Computed values

We ran DFT (PBE) on PtBi2 (P-3m1) (input structure in space group P-3m1) and found that its volume is 29 Å³ per atom. Experimentally, PtBi2 (Pa-3) has a volume of 25.09 Å³/atom (diffraction).